First-principles data

compound  symmetry  case  functional  computed band gap [eV]  measured
orthorhombic CsO  Immm, no. 71  lattice fixed to that of RbO  PBE  1.97  -
tetragonal Sn2OS  P-4m2, no. 115  -  HSE06@PBE  0.58  -
cubic Pb2YNbO6  Fm-3m, no. 225  -  r²SCAN0  4.66  -
ZrTiO4  Pmn21  +1% uniaxial strain along [100]  PBEsol  3.15  unstrained ZrTiO4 (alloy, Pbcn): band gap 3.65 eV (diffuse reflectance at room temperature)